Compound; Space group; System; Method; Calculated band gap [eV]; expt.
HfSe2; Pa-3; -; HSE06; 0.59; HfSe2 (P-3m1): band gap = 1.1 eV
W6PtAl; Pm-3; +0.5% biaxial strain in the (001) plane; LDA+SOC; 0.00; -
vanadium molybdenum nitride (VMoN₂); P6̄m2, #187; -; LDA; 0.00; -
Cs₂TiCl₃Br₃; R3m, #160; pressure: 3 GPa; HSE06; 2.62; -